DFT results

ytterbium ruthenium silicide YbRu$_2$Si$_2$, (100)-cut slab, thickness ~8 Å, Co replacing the outermost Ru atoms; HSE06; theoretical electronic band gap: 0.0 eV
ZrIrCuAl (F-43m), (110) surface, 4.4 Å film; HSE06; theoretical electronic band gap: 0.0 eV
Si$_2$C (#119), (100) face, film thickness 4.9 Å; LDA; theoretical electronic band gap: 0.0 eV
Lu-Pb compound LuPb$_2$ (#139), (100) face, film thickness 9.6 Å; HISS; theoretical electronic band gap: 0.0 eV
Mg2PbS3, (11-20) film, about 8 Å thick (on the ordered crystal's own axes), with Zn for the outermost Pb; HSE06; theoretical electronic band gap: 2.1 eV
CaBiS$_2$Cl (#12), (100) face, film thickness 19.7 Å; BEEF-vdW; theoretical electronic band gap: 1.3 eV
barium yttrium nickel oxide BaY$_2$NiO$_5$ (#71); HSE06 (remark: not the ground state); theoretical electronic band gap: 3.0 eV; vs experiment: band gap = 2.3 eV (photoemission and inverse photoemission)
KHSeO3 (P-1), (001) surface, 11.7 Å film; HSE06; theoretical electronic band gap: 5.7 eV
Ru-Rh compound RuRh$_3$ (#139); GGA-PBEsol; theoretical electronic band gap: 0.0 eV
HfCoSi2 (Cmcm), (001) surface, 13.6 Å film; HSE06; theoretical electronic band gap: 0.0 eV
Pd-Cu compound Pd$_4$Cu$_5$ (#139), (110) face, film thickness 11.3 Å; HISS; theoretical electronic band gap: 0.0 eV
Nb2In5 (P4/mbm), (100) surface, 15.0 Å film; HSE12s+SOC; theoretical electronic band gap: 0.0 eV
rhodium germanide Rh$_5$Ge$_3$, (100)-cut slab, thickness ~14 Å, Au replacing the outermost Rh atoms; GGA-PBEsol; theoretical electronic band gap: 0.0 eV
sodium chromium oxide Na$_2$CrO$_4$ (#121), (100) face, film thickness 13.8 Å; LDA; theoretical electronic band gap: 2.7 eV
Mg$_2$BrI$_3$ (#6), ultrathin sheet, 1 layer thick; r²SCAN+rVV10; theoretical electronic band gap: 4.3 eV
radium strontium cadmium antimonide RaSrCdSb$_2$ (#36), (110) face, film thickness 9.4 Å; SCAN+rVV10; theoretical electronic band gap: 1.0 eV